Simulation summary

| crystal | symmetry | case | method | remark | result | lab value |
|---|---|---|---|---|---|---|
| orthorhombic Mn₃B₄ | Immm | - | vdW-DF3-opt2 | - | ΔE_f -0.42 eV per atom | formation enthalpy -236.4 kJ/mol (orthorhombic, 298 K) |
| MgFe2O4 | Imma | - | optB88-vdW | - | Fe spin moment 3.40 μB | MgFe2O4 (spinel, Fd-3m): ordered moment 3.89 μB (for Fe, Fe3+ on tetrahedral A site, 14 mol% Mg on A sites, neutron diffraction) |
| calcite CaCO₃ | - | - | r2SCAN+rVV10 | - | cell parameter a 4.994 Å; c lattice constant 16.804 Å | a = 4.984, c = 17.038 Å (diffraction) |
| vacancy-ordered double perovskite Cs₂SnBr₆ | - | using the r2SCAN-rVV10 relaxed structure | G0W0 from HSE06 | - | theoretical smallest direct gap 3.82 eV | - |
| hexagonal AlTi₄N₃ | P6₃/mmc | - | PBE | - | cell parameter a 2.993 Å; c lattice constant 23.470 Å | a = 2.988, c = 23.372 Å (Rietveld refinement of neutron and X-ray powder diffraction) |
| tetragonal MnGeP₂ | I4̄2d | - | revPBE+D3 | D3 may have made this false | volume per atom 19.0 Å3/atom | - |
| infinite-layer LaNiO₂ | - | - | RPBE | in its own antiferromagnetic order | net magnetic moment μ 0.00 μ_B/atom | - |
| orthorhombic ZnSiN₂ | Pna2₁ | - | r2SCAN+D3 | - | cell parameter a 5.216 Å; length of lattice vector b 6.231 Å; c lattice constant 5.005 Å | a = 5.246, b = 6.28, c = 5.022 Å (powder XRD, on the paper's own axes) |
| alpha-FeP4 | P21/c | - | r2SCAN+D3 | - | cell parameter a 4.590 Å; length of lattice vector b 13.570 Å; c lattice constant 6.957 Å; lattice parameter β 101.56 deg | - |
| CdI2-type MgI₂ | - | - | rVV10 | - | cell parameter a 4.203 Å; c lattice constant 6.840 Å | a = 4.14 Å (CdI2 type) |
| cubic Cu₂NiSn | Fm3̄m | - | rev-vdW-DF2 | - | volume per atom 13.8 Å3/atom | volume 13.26 Å³/atom (diffraction) |
| TiAu2 | I4/mmm | - | MS2 | - | cell parameter a 3.410 Å; c lattice constant 8.514 Å | a = 3.419 Å |